Calculated properties

| Crystal | Symmetry | System | Theory | Remark | Result | lab value |
|---|---|---|---|---|---|---|
| Ag1 La4 O8 V1 | Cmmm | - | PBE+U | - | maximum atom-resolved spin moment 1.820 μB | - |
| Fe2 O6 Pb1 Ti1 | R3 | - | DFT-PBE | - | maximum atom-resolved spin moment 3.893 μB | - |
| As1 Fe2 I1 | - | two-dimensional (2D) nanosheet, +1% uniaxial strain in its plane, at right angles to a shortest lattice vector | DFT-HSE06 | - | maximum atom-resolved spin moment 3.225 μB | - |
| Al3 B6 Mn20 | Fm-3m | - | DFT-PBE | - | maximum atom-resolved spin moment 1.240 μB | - |
| Fe16 Sn7 Ti6 | Fm-3m | - | DFT-PBE | - | maximum atom-resolved spin moment 2.210 μB | - |
| In1 Ni2 O6 Sb1 | R3 | - | PBE+U | - | maximum atom-resolved spin moment 1.777 μB | ordered moment 1.89 μB (for Ni, at 1.7 K, by neutron diffraction, on a powder) |
| Cd2 Fe1 O6 Ru1 | Cmcm | - | DFT-r2SCAN | - | maximum atom-resolved spin moment 3.980 μB | - |
| Au2Mn2OF6 | Fd-3m | - | DFT-r2SCAN | - | maximum atom-resolved spin moment 4.220 μB | - |
| NaKNiF4 | I4mm | +2.4% biaxial strain in the (001) plane | LAK | - | maximum atom-resolved spin moment 1.791 μB | - |
| Na2MnV3O8 | R3 | - | LAK | not the ground state | maximum atom-resolved spin moment 4.369 μB | - |
| WVS2Se2 | P3m1 | on the lattice of WMoS2Se2 | DFT-HSE06 | - | maximum atom-resolved spin moment 1.034 μB | - |
| Co1 Cu2 Ni9 O16 | P-4m2 | - | PBE+U | - | maximum atom-resolved spin moment 3.000 μB | - |
| NaLi2CuMoSe4 | P-42m | - | DFT-PBE | not the ground state | maximum atom-resolved spin moment 1.338 μB | - |
| MnBiTe3 | C2/m | - | DFT-PBE | - | maximum atom-resolved spin moment 3.047 μB | - |
| CrPS4 (chromium phosphorus tetrasulfide) | C2/m | - | r2SCAN+rVV10 | - | maximum atom-resolved spin moment 2.992 μB | ordered moment 2.8 μB (for Cr, 3 K, neutron powder diffraction) |
| Ag1 F6 Ni1 Sr1 | P-31c | - | DFT-r2SCAN | - | maximum atom-resolved spin moment 1.850 μB | - |
| Ca3 Mn4 O12 Sr1 | Pm | - | DFT-r2SCAN | - | maximum atom-resolved spin moment 2.880 μB | - |
| Al4 Cr3 Na1 O12 | R-3 | - | PBE+U | - | maximum atom-resolved spin moment 2.730 μB | - |
| Al2 O6 Ti1 Y1 | Imm2 | - | PBE+U | - | maximum atom-resolved spin moment 0.931 μB | - |
| NaFeO2 | C2/m | +2% uniaxial strain along [001] | DFT-PBEsol | - | maximum atom-resolved spin moment 3.649 μB; strain-induced change in total energy 1.818 meV atom⁻¹; uniaxial stress (+ tensile, − compressive) 3.010 GPa | unstrained NaFeO2 (β, Pna21): ordered moment 4.2 μB (for Fe, 290 K) |
| Lu12 Ni2 Sn3 | I4/mmm | - | DFT-PBE | - | maximum atom-resolved spin moment 0.000 μB | - |
| Co1 Ni2 O6 Te1 | R3 | - | DFT-PBE | - | maximum atom-resolved spin moment 2.547 μB | - |
| Ag6MnFe2O6 | C2/c | - | DFT-r2SCAN | - | maximum atom-resolved spin moment 4.390 μB | - |
| Al1 Cr2 Cu1 S6 | R3 | - | DFT-PBEsol | - | maximum atom-resolved spin moment 2.215 μB | - |
| CrCl3 (chromic chloride) | - | two-dimensional (2D) nanosheet, on the lattice of CrBr3 | DFT-PBEsol | - | maximum atom-resolved spin moment 2.697 μB | - |
| SrBiFeMnO6 | R3 | -3% uniaxial strain along [0001] | DFT-PBE | - | maximum atom-resolved spin moment 3.812 μB; strain-induced change in total energy 6.652 meV atom⁻¹; uniaxial stress (+ tensile, − compressive) -5.694 GPa | - |
| Ca1 O8 Sr1 V4 | Imm2 | - | PBE+U | - | maximum atom-resolved spin moment 1.900 μB | - |
| Ba1 Br2 Fe2 P2 | C2/m | - | PBEsol+U | - | maximum atom-resolved spin moment 2.634 μB | - |
| Mo1 Nb1 O5 | Amm2 | at 6 GPa | HSEsol | - | maximum atom-resolved spin moment 0.366 μB | - |
| westerveldite (iron monoarsenide) | - | +0.75% biaxial strain in the (100) plane | LAK | - | maximum atom-resolved spin moment 1.966 μB | unstrained FeAs (MnP type, Pnma): ordered moment 0.51 μB (for Fe, double-helix order) |
| K1 Mo2 O6 Y1 | P-6m2 | - | DFT-PBE | - | maximum atom-resolved spin moment 0.786 μB | - |
| Co4 Fe5 Mn1 | P4/mmm | - | DFT-PBEsol | - | maximum atom-resolved spin moment 2.698 μB | - |